DFT results

In the lab, BiSCl (Pnma) shows a volume of 25.33 Å³/atom (diffraction). Calculations on demicheleite-(Cl) (BiSCl) in Pnma with rev-vdW-DF2 yield a V/N of 25.7 Å3/atom. With r2SCAN, we obtain for a (0 1 0)-oriented BiAg5Te6 surface in #12 (slab thickness = 18.6 Å) an avg. NN distance rNN of 2.846 angstrom, a separation of the film's two opposite outermost atomic planes of 16.97 angstrom and a minimum atomic pair distance r_min of 2.760 angstrom. With PBEsol, we obtain for a neutral Hf vacancy in MgHfRhGa in F-43m (32-atom cell) a DOS within ~0.4 eV of EF of 0.510 states/eV per atom. Calculations on a neutral vacant Au site (10-fold site) in CuAu6 in #123 (28-atom simulation cell, Cu-rich chemical potentials) with PET-OMat-S (machine-learned potential) yield a defect formation energy of 0.80 eV.